Computed values

At the DFT (r2SCAN) level, HfNbWMo3 intermetallic in P4mm shows a cell volume per atom of 16.9 Å^3/atom.
Experimentally, LaSb (Fm-3m) has a volume of 33.93 Å³/atom (diffraction). According to r²SCAN+rVV10, B1 lanthanum antimonide has a cell volume per atom of 34.9 Å^3/atom.
In experiments on NaYO2 (C2/c), the volume is 13.62 Å³/atom (diffraction). According to DFT (r2SCAN), sodium yttrium oxide (NaYO2) in R-3m has a cell volume per atom of 13.8 Å^3/atom.
At the DFT (r2SCAN) level, the strontium aluminum telluride SrAl2Te4 in I422 shows a cell volume per atom of 33.9 Å^3/atom.
According to DFT (r2SCAN), cubic potassium hexahydridosilicate has a cell volume per atom of 13.0 Å^3/atom.
According to DFT (PBEsol), La2MgTl intermetallic in Fm-3m has a cell volume per atom of 29.8 Å^3/atom.
At the DFT (r2SCAN) level, the sodium lithium hydride NaLi3H4 in P4/mmm shows a cell volume per atom of 9.8 Å^3/atom.
At the r²SCAN+rVV10 level, La3SbN in Pm-3m shows a cell volume per atom of 25.9 Å^3/atom.
In experiments on SrSn(BO3)2 (R-3), the volume is 11.82 Å³/atom (diffraction). At the DFT (r2SCAN) level, dolomite-type SrSn(BO3)2 in R-3 shows a cell volume per atom of 11.9 Å^3/atom.
According to DFT (r2SCAN), NaIn(OH)4 in P1 has a cell volume per atom of 9.6 Å^3/atom.
At the r²SCAN+rVV10 level, C2H12B10 in C2/m shows a cell volume per atom of 9.1 Å^3/atom.
According to DFT (r2SCAN), the mercury cadmium selenide HgCd3Se4 in C2/m has a cell volume per atom of 27.7 Å^3/atom.